Compound, Symmetry, Case, observed, Method, Remark, Result
B2 NiGa, Pm-3m, -, volume = 12.02 Å³/atom (diffraction), CHGNet 0.3.0 (machine-learned potential), -, volume 12.3 Å³ per atom
Cs2PdBiSb, C2/m, (2+2) SL, -, PBE0, -, theoretical band gap 1.82 eV
Ge2BiAsSe2, Cm, (1+1) SL, -, HSE06+D3(BJ), doubtful: it includes the strain energy of another functional's geometry, formation energy -0.08 eV per atom
ordered TiCoSi0.5Ge0.5, P2_1/m, (2+2) SL, -, optPBE-vdW, -, density of states within about 0.4 eV of the Fermi level 0.770 states/eV per atom
ordered ZnInAsSe0.5S0.5, Pm, (1+1) SL, -, r²SCAN, -, mean electron effective mass 0.07 electron masses
CaMgSn2O6, C2/m, (2+2) SL, -, PBEsol, doubtful, hole mass (harmonic mean over directions) 3.214 m_e
CdSiO3 (cadmium metasilicate), Pm-3m, -, "CdSiO3 (monoclinic, P21/c): formation enthalpy = -1189 kJ/mol (298 K)", MACE-MPA-0 (machine-learned potential), -, formation energy -1.94 eV per atom
PtRhCo8, P4/m, (1+1) SL, -, r²SCAN, -, density of states within about 0.4 eV of the Fermi level 0.893 states/eV per atom; spin polarisation near the Fermi level -67.89 %; largest spin moment on one atom 1.933 μB
Cr2FeGa, Immm, -, -, SevenNet-0 (machine-learned potential), -, shear modulus (Hill average) 71.50 GPa; Young's modulus (Hill average) 193.9 GPa; highest zone-centre vibration of the computed cell 273.5 cm⁻¹; Poisson's ratio (Hill average) 0.356; longitudinal speed of sound in a polycrystal 6.266 km/s; transverse speed of sound in a polycrystal 2.966 km/s
AgAu, Pmma, (1+1) SL, -, PBEsol, -, elastic Debye temperature 203.1 K
NiTe (nickel(II) telluride), -, "two-dimensional crystal, parallel-stacked bilayer, Te on top of Ni", -, HSE06+D3(BJ), -, density of states within about 0.2 eV of the Fermi level 0.544 states/eV per atom
Zr2CuRh, Cmmm, (2+2) SL, -, PBEsol, -, formation energy -0.46 eV per atom